Calculated properties

With PET-OMat-S (machine-learned potential), we obtain for ZnS in P63mc (started as P63mc) a formation enthalpy of -0.8 eV atom⁻¹. In the lab, ZnS (phase not stated) shows a formation enthalpy of -1.05 eV/atom (298 K). With DFT-PBEsol, we obtain for α-titanium (uniaxially strained by +1.5% along [0001]) a lattice constant a of 2.888 Å, a lattice parameter c of 4.658 Å, a density ρ of 4.726 g cm⁻³, a mean nearest-neighbour distance of 2.864 Å, a shortest Ti–X distance (X in the first shell) of 2.864 Å and a longest Ti bond length in the first coordination shell of 2.888 Å. Measurements on unstrained Ti (P63/mmc) find a density of 4540 kg/m³ (at STP). Measurements on unstrained Ti (hcp (A3), P63/mmc) find a = 2.95, c = 4.7 Å. Calculations on alpha-quartz silicon(IV) oxide in #154 with DFT-HSE06 yield a theoretical electronic band gap of 7.6 eV. When it is measured, the band gap is 9.0 eV (quartz, approximate). Calculations on γ-nickel ((111)-plane biaxial strain: -1.5%) with DFT-PBE yield a D(E) averaged from about 0.2 eV below to about 0.2 eV above E<sub>F</sub> of 1.545 states/eV per atom, a mean carrier speed at the Fermi energy of 2.981 10⁵ m/s, a spin polarization around the Fermi energy of -78.56 %, a largest local magnetic moment (spin contribution) of 0.659 Bohr magnetons, a total energy per atom referenced to zero strain of 6.401 meV atom⁻¹ and a mean in-plane stress (negative in compression) of -6.734 GPa. Experimentally, unstrained Ni (Fm-3m) has an ordered moment of 0.62 μB (for Ni, neutron scattering). Calculations on orthorhombic TiAu<sub>3</sub>Al<sub>8</sub> in #21 with EAM (force field) (remark: without LO-TO splitting) yield a highest Γ-point phonon frequency of 270 cm⁻¹. Calculations on MoReS6 in P4/m with DFT-PBEsol yield an incompressibility of 125 GPa. Calculations on tetragonal potassium tetrafluorogallate in #119 with revPBE yield a formation enthalpy of -2.6 eV atom⁻¹. Calculations on Ti2Al3C4 in P63/mmc with DFT-PBEsol yield a c<sub>33</sub> of 345.4 GPa, a c<sub>44</sub> of 168.0 GPa, a Voigt-Reuss-Hill Poisson ratio ν<sub>VRH</sub> of 0.204, a longitudinal wave speed c<sub>L</sub> in a polycrystal of 10.16 km/s, a transverse sound velocity v<sub>t</sub> of the polycrystalline aggregate of 6.192 km/s and a Debye temperature from elastic constants of 925.8 K. With PET-OMat-S (machine-learned potential), we obtain for rhombohedral Ru<sub>2</sub>CoIrSi<sub>8</sub> in #160 a volume per atom of 15 Å3/atom. Calculations on orthorhombic Ag<sub>3</sub>Sn ((001)-plane biaxial strain: -1.5%) with DFT-PBE yield a longest Sn bond length in the first coordination shell of 3.076 Å and a strain component in the direction normal to (001) of 2.422 %. With DFT-r2SCAN, we obtain for Cd3BeS3Se in R3m a volume per atom of 23 Å3/atom. With MACE-MPA-0 (machine-learned potential), we obtain for rhombohedral ZrSi<sub>5</sub>N<sub>8</sub> in #166 a volume per atom of 9 Å3/atom.